Calculated properties

formula & space group & system & theory & theoretical band gap [eV] & lab value \\
\hline
GeSeTe & Immm, No. 71 & pressurized to 4.5 GPa & HSE06+D3(BJ) & 0.00 & - \\
Ti2FeCu9 & P4/mmm & - & GGA-PBEsol & 0.00 & - \\
MgGeO$_{3}$ & Pbca, No. 61 & - & rev-vdW-DF2 & 3.16 & optical gap = 5.68 eV (polycrystal, 295 K, diffuse reflectance) \\
La$_{3}$Mn$_{2}$N$_{3}$P$_{2}$ & I4/mmm, No. 139 & - & HSE06 & 0.00 & - \\